Simulation summary

1. thorium ditelluride (space group P4212): r²SCAN+rVV10 average volume per atom 33.4 Å3/atom
2. Ru2Ag3As5 (space group Pnma): r²SCAN+rVV10 average volume per atom 18.0 Å3/atom
3. TaCN3 (space group R-3): r²SCAN+rVV10 average volume per atom 10.4 Å3/atom
4. FeGa2S5 (space group Pmn21): r²SCAN+rVV10 average volume per atom 20.3 Å3/atom
5. Bi2InTe3 (space group R-3m): r²SCAN+rVV10 average volume per atom 35.4 Å3/atom
6. AgHg2FeTe4 (space group I-42m): r²SCAN+rVV10 average volume per atom 31.8 Å3/atom
7. Mg3Rh2Sb4 (space group R-3m): r²SCAN+rVV10 average volume per atom 22.7 Å3/atom
8. Ca3Ag4Au3 (space group P21/m): r2SCAN average volume per atom 21.9 Å3/atom
9. Cu2RuTe3 (space group Pm): r²SCAN+rVV10 average volume per atom 20.9 Å3/atom
10. Y2BiNiO6 (space group P1): r²SCAN+U+rVV10 average volume per atom 13.5 Å3/atom
11. ZnSbCl7 (space group P-1): r²SCAN+rVV10 average volume per atom 25.1 Å3/atom
12. Hg4SiO4 (space group C2/c): r²SCAN+rVV10 average volume per atom 17.0 Å3/atom
13. Fe6Be27B4 (space group R-3m): r2SCAN average volume per atom 7.8 Å3/atom
14. Co2Au2O5 (space group P-1): r²SCAN+U average volume per atom 13.2 Å3/atom
15. Zr3SiC2 (space group P63/mmc): r2SCAN average volume per atom 15.2 Å3/atom
16. Sr2CrTiO6 (space group P4/mmm): r²SCAN+U average volume per atom 11.6 Å3/atom
17. iron dioxide (space group I-42d): r²SCAN+U average volume per atom 14.7 Å3/atom; vs expt.: FeO2 (P1): volume 14.21 Å³/atom (diffraction)
18. SrCu2PdO4 (space group Ama2): r²SCAN+U average volume per atom 11.8 Å3/atom
19. Al2TaO5 (space group P1): r2SCAN average volume per atom 9.6 Å3/atom
20. Y2Cu3As4 (space group P4/nmm): r²SCAN+rVV10 average volume per atom 17.9 Å3/atom
21. ZrSnGe (space group Cmcm): r2SCAN average volume per atom 20.6 Å3/atom
22. cubic trizinc dinitride, no spin: r2SCAN average volume per atom 11.5 Å3/atom
23. Na2FePdF7 (space group Imma): r²SCAN+U average volume per atom 13.5 Å3/atom
24. TaPt3 (space group P63/mmc), no spin: r2SCAN average volume per atom 15.6 Å3/atom; vs expt.: TaPt3 (Pmmn): volume 15.39 Å³/atom (diffraction)